[r²SCAN] CaY₄Si₃O₁₃ in P6̄: density ρ = 4.45 g/cm^3, decomposition energy (negative if stable) = 6 meV per atom, cohesive energy per atom = 6.88 eV/atom
[r²SCAN] bismuth chloride (BiCl₃) in P2₁/c: total magnetic moment per atom = 0.00 Bohr magnetons per atom
[PBE] lithium hydrogen selenide (LiHSe) in R3̄: average volume per atom = 23.2 Å^3/atom
[r²SCAN] YMgCoH₆ in F4̄3m: maximum local moment m_max = 1.22 Bohr magnetons, volume magnetization μ0M = 0.00 T, energy of the lowest non-ferromagnetic order relative to the ferromagnetic state = -148 meV per magnetic atom
[PBE] CaLa₂NiO₆ in P2₁/c: E_f = -2.52 eV/atom
[HSE06] BaAg₂SiS₄ in I222: theoretical smallest direct gap = 2.27 eV; vs expt.: BaAg2SiS4 (I-42m): smallest direct gap = 2.7 eV (powder, diffuse reflectance)
[r²SCAN] Ta₃B₈ in Cmmm: E_f = -0.62 eV/atom
[an optimally tuned hybrid (PBE-based)] Li₂SrMgF₆ in P1: tuned SR EXX fraction = 46.6 %, quadratic spread of the Wannier function used to tune the functional = 0.57 Å²
[r²SCAN+D4] Si3N2H3Cl7 in Cm: density ρ = 1.73 g/cm^3, decomposition energy (negative if stable) = 55 meV per atom
[PBE] rhombohedral phosphorus: density ρ = 3.19 g/cm^3, decomposition energy (negative if stable) = 79 meV per atom, cohesive energy per atom = 3.43 eV/atom, density of states at the Fermi level = 0.15 per eV per atom; vs expt.: P (P4 (white), I-43m): cohesive energy = 314.64 kJ/mol (atomisation enthalpy); P (yellow (white) phosphorus, I-43m): density = 1.82 g/cm³ (293 K)
[r²SCAN] KCrSnS4 in Pm: E_f = -1.00 eV/atom
[HSE06] BaBiCuTe₃ in Cmcm: theoretical smallest direct gap = 1.53 eV
[AFQMC on cohesion (against r²SCAN)] delafossite AgInO2 in R-3m: cohesive energy correction ΔE_coh from AFQMC = 0.01 eV/atom
[r²SCAN+U+rVV10] indium fluoride (InF₃) in R3̄c: average volume per atom = 14.0 Å^3/atom; vs expt.: volume = 15.19 Å³/atom (diffraction)
[r²SCAN] Cs₂ZnCo₂S₄ in P4₂/nnm: E_f = -0.91 eV/atom
[PBE] Y₃Sb in P6₃/mmc: maximum local moment m_max = 0.22 Bohr magnetons, volume magnetization μ0M = 0.11 T, spin polarization ratio at the Fermi energy (absolute value) = 12 %, energy of the lowest non-ferromagnetic order relative to the ferromagnetic state = 2 meV per magnetic atom